DFT results

According to PET-OMAD-S (machine-learned potential), tetragonal K2ZnHgBr6 [P4/mmm, No. 123] (at 4.5 GPa) has a volume of 27.4 Å3/atom.

At the GGA-PBEsol level, cubic Ga3AlN4 [P-43m, No. 215] (-1% (001) biaxial strain) shows a calculated density of 5.497 g cm⁻³, an average nearest-neighbor distance ⟨dNN⟩ of 1.909 Å, a shortest Ga nearest-neighbour distance of 1.941 Å, a distance from Ga to its farthest first-shell neighbor of 1.941 Å and an ε⊥ (normal to the (001) plane) of 1.075 %.

According to GGA-PBEsol, hexagonal Sc2AgTiN4 [P-6m2, No. 187] (-1.5% (0001) biaxial strain) has a cell parameter a of 3.524 Å, a unit cell dimension c of 9.294 Å, a calculated density of 5.013 g cm⁻³, an average nearest-neighbor distance ⟨dNN⟩ of 2.029 Å, a shortest Ag nearest-neighbour distance of 2.034 Å and a distance from Ag to its farthest first-shell neighbor of 2.034 Å.

According to GGA-PBE, rhombohedral InGaScAlO6 [R3, No. 146] (-3% strain applied along the [0001] axis) has a strain averaged over the two transverse directions of 0.724 %.

Measurements on Ga2O3 (C2/m) find a band gap of 4.9 eV (bulk). At the mBJ level, rhombohedral Ga2O3 [R-3, No. 148] shows a computed bandgap of 4.94 eV.

In the lab, Ta (Im-3m) shows a shear modulus of 70 GPa, a Young's modulus of 186 GPa (body-centered cubic, 298 K), a C11 of 267 GPa (bcc) and a C12 of 161 GPa (single crystal, 300 K). According to WC, bcc Ta has a near-Fermi-level density of states (DOS, window half-width ≈ 0.2 eV) of 1.321 states/eV per atom, an average Fermi velocity of 6.074 10⁵ m/s, an isotropic shear modulus μ (Hill approximation) of 69.87 GPa, a VRH-averaged elastic modulus E of 188.5 GPa, a C11 of 285.6 GPa and a C12 of 168.7 GPa.

In experiments on Ga2AlN3 (alloy, P63mc), the band gap is 4.09 eV (film, photoluminescence peak). At the HSE06@PBE level, orthorhombic Ga2AlN3 [Imm2, No. 44] (+1% strain applied along the [010] axis) shows a computed bandgap of 3.75 eV.

At the GGA-PBE level, monoclinic PbNaAgSnSe4 [C2, No. 5] (at 2 GPa) shows a volume of 26.9 Å3/atom.

When unstrained SnS1.25Se0.75 (alloy, P-3m1) is measured, the optical gap is 1.71 eV (300 K, piezoreflectance). At the PBE+D3(BJ) level, monoclinic Sn4Se3S5 [Cm, No. 8] ((001)-plane biaxial strain: +2.25%, cell clamped out of plane) shows a computed bandgap of 0.79 eV.

At the GGA-PBEsol level, rhombohedral BaMgSe2 [R-3m, No. 166] shows a direction-averaged hole mass mh (harmonic mean) of 0.330 mₑ.

At the GGA-PBE level, ScPb2BiO6 [Amm2] shows a calculated density of 8.364 g cm⁻³, an average nearest-neighbor distance ⟨dNN⟩ of 2.146 Å, a cell parameter a of 8.383 Å, a unit-cell parameter b of 5.978 Å, a unit cell dimension c of 6.057 Å and an average distance from the Bi site to its 4 nearest neighbors of 2.098 Å.

At the PBE+U level, Gd3Ni6Pb2 [Im-3m] shows a maximum local spin moment of 6.950 Bohr magnetons.